(0001)-oriented RuIr2Si2 surface (P-3m1, No. 164), 10.2 Å thick film
functional: DFT (PBEsol)
surface energy: 2.30 J/m2

Ta2RuAl3 (P6_3/mmc, No. 194), neutral Ta-on-Ru antisite defect, simulation box of 36 atoms
functional: DFT (r2SCAN)
mean outward shift of the defect site's first shell of neighbours: 0.099 Å
largest shift of a host atom: 0.107 Å

Ag3CuCo2Sn2 (R-3m), neutral Sn vacancy, 32-atom cell
functional: DFT (r2SCAN)
remark: doubtful
net spin moment of the cell: 13.24 μB

(1 0 0)-oriented La4GaSb surface (C2/c, No. 15), 4.1 Å thick film
functional: BLYP
work function: 1.55 eV

(0 0 1)-oriented Au2Ag3 surface (C2/m, No. 12), 4.5 Å thick film
functional: DFT (r2SCAN)
density of states within about 0.2 eV of the Fermi level: 0.214 states/eV per atom

NiO (R-3m, No. 166), Si substitutional on O, 1 of 32 replaced
functional: M08-HX
theoretical widest gap near the Fermi level: 4.842 eV
theoretical gap between filled and empty levels: 4.842 eV
net spin moment of the cell: 0.000 μB
largest spin moment on one atom: 1.712 μB
experiment: undoped NiO (R-3m): band gap = 4.0 eV (powder, O K-edge x-ray emission and absorption)

(0 0 1)-oriented Ag2In surface (Cmcm, No. 63), 7.2 Å thick film
functional: PET-OMat-S (machine-learned potential)
surface energy: 0.51 J/m2

chalcopyrite ZnSnAs2 (I-42d), Pt substituting for Zn, 1 in 8
functional: DFT (r2SCAN)
remark: doubtful
substitution energy: 0.99 eV

Au5Sn (R32)
functional: hybrid DFT (HSE06)
remark: doubtful: the k-mesh, or the interpolation on it, may be too coarse
density of states within about 0.4 eV of the Fermi level: 0.217 states/eV per atom

Ba4Sb3 (I-43d), neutral Ba vacancy, 28-atom cell
functional: optB88-vdW
density of states within about 0.4 eV of the Fermi level: 1.044 states/eV per atom

Rb2VF4 (I4/mmm, No. 139), neutral Rb vacancy defect, simulation box of 28 atoms
functional: DFT (r2SCAN)
remark: doubtful
net spin moment of the cell: 0.126 μB
largest spin moment on one atom: 2.235 μB

ScBi3S6 (R-3)
functional: MACE-MPA-0 (machine-learned potential)
formation energy: -0.71 eV/atom

wurtz-stannite Cu2ZnSiS4, Re substitutional on Si, 1 of 4 replaced
functional: GW (G₀W₀@r²SCAN)
theoretical widest gap near the Fermi level: 0.896 eV
theoretical gap between filled and empty levels: 0.896 eV
experiment: undoped Cu2ZnSiS4 (orthorhombic wurtz-stannite, Pmn21): optical gap = 3.25 eV (optical band edge)

Cs2AgAuCl2F4 (Fmmm, No. 69)
functional: SevenNet-l3i5+D3(BJ) (machine-learned potential)
highest zone-centre vibration of the computed cell: 420.3 cm⁻¹

VSe2 (Cmce, No. 64), nanosheet, number of layers: 2
functional: rVV10
work function: 5.45 eV
experiment: VSe2 (P-3m1): work function = 5 eV (film, 1 layer, 300 K, synchrotron photoemission)

Y5Sn3 (P6_3/mcm, No. 193)
functional: HSEsol
density of states within about 0.4 eV of the Fermi level: 0.465 states/eV per atom

(11-20)-oriented Mg2Pd3Sb surface (P-3m1, No. 164), 9.1 Å thick film
functional: HSEsol+SOC
remark: doubtful: it includes the strain energy of another functional's geometry
surface energy: 0.99 J/m2

(1 1 0)-oriented TlCuHfS3 surface (Cmcm, No. 63), 3.5 Å thick film
functional: vdW-DF3-opt2
remark: doubtful: the gap is so narrow that the bands may be crossed or inverted
theoretical smallest direct gap: 0.070 eV

(0 1 0)-oriented YAlO3 surface (Pmc2_1, No. 26), 11.3 Å thick film
functional: hybrid DFT (HSE06)
ionization potential: 7.01 eV

CdHgZnTe3 (P3m1), (11-20) surface, 6.7 Å film
functional: DFT (PBEsol)
ionization potential: 5.14 eV

ScAu3 (Pmmn, No. 59)
functional: HSE03
theoretical band gap: 0.00 eV

LiAgAl2S4 (I-4, No. 82), P substitutional on S, 1 of 16 replaced
functional: hybrid DFT (HSE06)
substitution energy: 2.64 eV

(0 1 0)-oriented RbO3 surface (P2_1/c, No. 14), 11.3 Å thick film
functional: hybrid DFT (HSE06)
theoretical band gap: 0.53 eV

α-Sn (Fd-3m), Ca substituting for Sn, 1 in 32
functional: PET-OMat-S (machine-learned potential)
substitution energy: 0.58 eV

(0 1 0)-oriented WRh5 surface (Amm2, No. 38), 4.1 Å thick film
functional: DFT (PBEsol)
theoretical band gap: 0.00 eV

(0001)-oriented hcp Ca surface (P6_3/mmc, No. 194), 16.0 Å thick film
functional: r²SCAN+D4
density of states within about 0.2 eV of the Fermi level: 1.260 states/eV per atom

In2Ga3PSb4 (R3m), (11-20) surface, 8.7 Å film
functional: DFT (PBEsol)
ionization potential: 4.71 eV

RbNaSe (P4/nmm, No. 129), neutral Na-on-Rb antisite defect, 24-atom cell, chemical potentials of the pure elements
functional: DFT (r2SCAN)
formation energy: 0.62 eV

Cd9Hg6Te2Se13 (Cm, No. 8), two widely spaced dopants
functional: hybrid DFT (HSE06)
theoretical widest gap near the Fermi level: 0.727 eV
theoretical gap between filled and empty levels: 0.727 eV
interaction energy of the pair (negative for attraction): -0.141 eV

NbO2I (Pnma), sheet, 1 layer
functional: r²SCAN+D3(BJ)
share of 589 nm light that the free film absorbs: 1.838 %
share of 193 nm light that the free film absorbs: 17.89 %

Sc5Co2As (Fmmm), neutral Co vacancy, 32-atom cell, from the pure elements
functional: DFT (r2SCAN)
formation energy: 0.80 eV

(1 0 0)-oriented VAlO3 surface (P2_1/m, No. 11), 9.8 Å thick film
functional: vdW-DF2
remark: not the ground state
ionization potential: 4.93 eV